DFT results

With GGA-PBEsol, we obtain for Au2InGaTe4 (space group I-4) (at 8 GPa) a volume of 27.7 A^3/atom.
Calculations on WMo2Se6 (space group Cm) with PET-OMat-S+D3(BJ) (machine-learned potential) yield a lowest optical phonon frequency at Γ (imaginary shown as negative) of 118.0 cm-1.
Calculations on V3Mo3N4 (space group P4mm) with HSE yield a theoretical electronic band gap of 0.00 eV.
Measurements on unstrained SiS2 (I-42d) find a volume of 21.34 Å³/atom (diffraction). Calculations on HP1-SiS2 (space group P21/c) (+2.4% uniaxial strain along [010]) with rVV10 yield a volume of 23.3 A^3/atom.
With r²SCAN, we obtain for SnGeSi (space group P3m1) an a-axis length of 4.173 Å, a unit-cell parameter c of 10.23 Å, a ρ_calc of 4.723 g/cm3, an average nearest-neighbor distance ⟨dNN⟩ of 2.495 Å, a shortest Si–X distance (X in the first shell) of 2.347 Å and a maximum distance from Si to its first-shell neighbors of 2.574 Å.
Calculations on Zn3S2Te (space group I-4m2) (uniaxial strain ε = -1% along [001]) with PET-OMat-S (machine-learned potential) yield a volume of 23.1 A^3/atom.
With r²SCAN, we obtain for VTa2HfC3 (space group R3m) a ρ_calc of 12.29 g/cm3, an average nearest-neighbor distance ⟨dNN⟩ of 2.170 Å, an a-axis length of 3.129 Å, a unit-cell parameter c of 30.00 Å and an average Hf-site bond length (3 nearest neighbors) of 2.206 Å.
Calculations on Zn3CdMg2S6 (space group P3m1) with r²SCAN yield an εs of 7.9.
Calculations on CrNb5 (space group Cmmm) with GGA-PBEsol yield a compression modulus of 189 GPa.
With MACE-MPA-0+D3(BJ) (machine-learned potential), we obtain for Sr4B2O6BrCl (space group P3m1) an elastic constant C44 of 16.06 GPa, an isotropic Poisson ratio (VRH) of 0.300, a longitudinal sound velocity vl (polycrystalline) of 5.007 km/s, a transverse elastic wave velocity in the polycrystal of 2.675 km/s and a ΘD (elastic) of 342.4 K.
With LDA, we obtain for Sn2Sb2STe4 (space group P-3m1) a Voigt–Reuss–Hill shear modulus of 28.77 GPa, a VRH Young's modulus of 71.24 GPa, an elastic constant C11 of 90.17 GPa, an elastic constant C12 of 24.10 GPa, an elastic constant C13 of 31.48 GPa and an elastic constant C33 of 59.10 GPa.
With r²SCAN, we obtain for In3GaN4 (space group P-43m) a theoretical minimum direct band gap of 0.276 eV.
With vdW-DF-cx, we obtain for ordered MgSe0.5Te0.5 (space group I-42d) a volume of 30.3 A^3/atom.
With OFR2, we obtain for CuAlCo (space group I4mm) a volume of 11.5 A^3/atom.
With HSE, we obtain for FeRuSc2 (space group P4/mmm) (remark: doubtful) a lowest optical phonon frequency at Γ (imaginary shown as negative) of 129.8 cm-1.
With PET-OMat-S (machine-learned potential), we obtain for AuPtCoMn (space group Pmmm) (remark: not the ground state) a ΘD (elastic) of 308.2 K.